HgSO$_4$ (space group F$\bar{4}$3m, No. 216) by r2SCAN meta-GGA -> volume 25 Å³/atom [measured: HgSO4 (Pmn21): volume = 12.65 Å³/atom (diffraction)]
Mn$_2$Pb (space group Cmcm, No. 63) by r2SCAN meta-GGA -> bulk modulus 58 GPa